crystal & symmetry & system & theory & result & experiment \\
\hline
monoclinic BiSb$_3$S$_3$Te$_3$ & #8 & point defect Sn$_\text{Sb}$ (site 3 of 3), substituted fraction x = 1/9 & PBE+D3(BJ) & lattice constant a 7.064 Å; unit-cell edge length b 4.128 Å; lattice constant c 19.18 Å; average of the 3 shortest interatomic distances from the doping site 2.795 Å; lattice volume change on a per-atom basis -0.523 % & - \\
hexagonal TaWS$_4$ & #187 & - & rev-vdW-DF2 & lattice constant a 3.244 Å; lattice constant c 12.28 Å & - \\
orthorhombic Mn$_2$CoCuAl$_4$ & #47 & - & DFT-PBEsol & lattice constant a 2.794 Å; unit-cell edge length b 5.573 Å; lattice constant c 6.325 Å; density ρ 5.737 g/cm³; average nearest-neighbor distance 2.502 Å; average distance between Cu and its 12 nearest neighbours 2.611 Å & - \\
rhombohedral Zr$_4$C$_3$N & #166 & point defect P$_\text{C}$ (site 2 of 2), substituted fraction x = 1/12 & DFT-PBEsol & lattice constant a 3.312 Å; lattice constant c 32.38 Å; average of the 6 shortest interatomic distances from the doping site 2.450 Å; lattice volume change on a per-atom basis 2.413 % & - \\
PdPtTe2 & Pmmm & Ag substituting for Pd, 12.5% Ag & DFT-PBEsol & lattice constant a 3.958 Å; unit-cell edge length b 4.002 Å; lattice constant c 6.721 Å; average of the 4 shortest interatomic distances from the doping site 2.713 Å; lattice volume change on a per-atom basis 1.142 % & - \\
alpha-germanium monotelluride & #160 & - & DFT-PBE & lattice constant a 4.219 Å; lattice constant c 10.91 Å & a = 4.156, c = 10.663 Å (rhombohedral, hexagonal axes) \\
tetragonal ordered Ta$_{0.5}$Nb$_{0.5}$PO$_5$ & #99 & - & DFT-PBE & lattice constant a 6.501 Å; lattice constant c 4.123 Å & - \\
Zr2N2ClBr & R3m & - & PBE+D3(BJ) & lattice constant a 3.619 Å; lattice constant c 28.36 Å; density ρ 5.047 g/cm³; average nearest-neighbor distance 2.362 Å; average layer-to-layer distance 9.454 Å & - \\
rock salt lead(II) telluride & #225 & point defect Br$_\text{Te}$, substituted fraction x = 1/16 & DFT-PBEsol & lattice constant a 6.445 Å; average of the 6 shortest interatomic distances from the doping site 3.289 Å; lattice volume change on a per-atom basis -0.014 % & - \\
Pt4Pd & C2/m & - & DFT-PBE & lattice constant a 4.841 Å; unit-cell edge length b 2.798 Å; lattice constant c 11.58 Å; density ρ 18.96 g/cm³; average nearest-neighbor distance 2.792 Å; average distance between Pd and its 12 nearest neighbours 2.793 Å & - \\
monoclinic TiNbAl$_6$ & #12 & - & DFT (LDA) & lattice constant a 9.332 Å; unit-cell edge length b 3.787 Å; lattice constant c 7.579 Å & - \\
triclinic TlInAl$_2$Br$_8$ & #2 & - & rev-vdW-DF2 & lattice constant a 6.417 Å; unit-cell edge length b 7.588 Å; lattice constant c 8.208 Å; density ρ 4.724 g/cm³; average nearest-neighbor distance 2.635 Å; average layer-to-layer distance 5.714 Å & - \\
LaFe4Sb12 & Im-3 & Co substituting for Fe, 25% Co & DFT-PBEsol & lattice constant a 9.043 Å; average of the 6 shortest interatomic distances from the doping site 2.525 Å; lattice volume change on a per-atom basis -0.344 % & - \\
hexagonal TaMoS$_2$Se$_2$ & #187 & point defect Sb$_\text{S}$, ε$_{biaxial}$ = -3%, strain plane (0001) in the ordered-cell basis, doping level 1/8 & PBE+D3(BJ) & lattice constant a 3.186 Å; lattice constant c 12.54 Å; average of the 3 shortest interatomic distances from the doping site 2.747 Å; lattice volume change on a per-atom basis 0.462 % & - \\
PtPb & - & (10$\bar{1}$0)-oriented film, thickness t ≈ 11 Å & DFT-PBE & lattice constant a 4.387 Å; unit-cell edge length b 5.548 Å; average nearest-neighbor distance 2.800 Å; separation of the outermost nuclei along the surface normal 9.835 Å & - \\
orthorhombic ordered Mg$_{0.2}$Zn$_{0.8}$S & #44 & - & DFT-r2SCAN & lattice constant a 3.845 Å; unit-cell edge length b 19.27 Å; lattice constant c 5.443 Å; density ρ 3.674 g/cm³; average nearest-neighbor distance 2.345 Å; minimum distance between any two atoms 2.334 Å & - \\
Al8As7Sb & C2 & - & DFT-r2SCAN & lattice constant a 12.83 Å; unit-cell edge length b 5.739 Å; lattice constant c 11.48 Å; β angle of the conventional unit cell 116.6 ° & - \\
monoclinic CoNiGeSi & #11 & - & DFT-PBEsol & lattice constant a 5.242 Å; unit-cell edge length b 3.205 Å; lattice constant c 5.835 Å; density ρ 7.398 g/cm³; average nearest-neighbor distance 2.280 Å; β angle of the conventional unit cell 90.22 ° & - \\
triclinic ordered Mg$_{0.5}$Cd$_{0.25}$Zn$_{0.25}$Te & #1 & - & DFT-PBE & lattice constant a 8.745 Å; unit-cell edge length b 8.754 Å; lattice constant c 9.129 Å & - \\
nickel & - & point defect Co$_\text{Ni}$, substituted fraction x = 1/27 & DFT-PBEsol & lattice constant a 3.462 Å; average of the 12 shortest interatomic distances from the doping site 2.440 Å; lattice volume change on a per-atom basis 0.013 % & - \\
orthorhombic Fe$_6$Co$_5$Ni & #47 & point defect Zn$_\text{Co}$ (site 3 of 3), doped with 10% zinc & DFT-PBE & lattice constant a 2.870 Å; unit-cell edge length b 5.683 Å; lattice constant c 8.548 Å; average of the 8 shortest interatomic distances from the doping site 2.513 Å; lattice volume change on a per-atom basis 0.823 % & - \\
alpha-cristobalite SiO2 & P41212 & F substituting for O, 6.25% F & DFT (LDA) & lattice constant a 4.940 Å; lattice constant c 7.231 Å; average of the 2 shortest interatomic distances from the doping site 2.095 Å; lattice volume change on a per-atom basis 6.592 % & - \\
alpha-copper(I) tetrachloroaluminate & - & - & DFT-PBEsol & lattice constant a 5.400 Å; lattice constant c 9.877 Å & a = 5.441, c = 10.113 Å (single crystal, single-crystal X-ray diffraction) \\
Ti2Ta2Si3Ge & Pm & - & DFT-r2SCAN & lattice constant a 4.663 Å; unit-cell edge length b 3.519 Å; lattice constant c 7.622 Å & - \\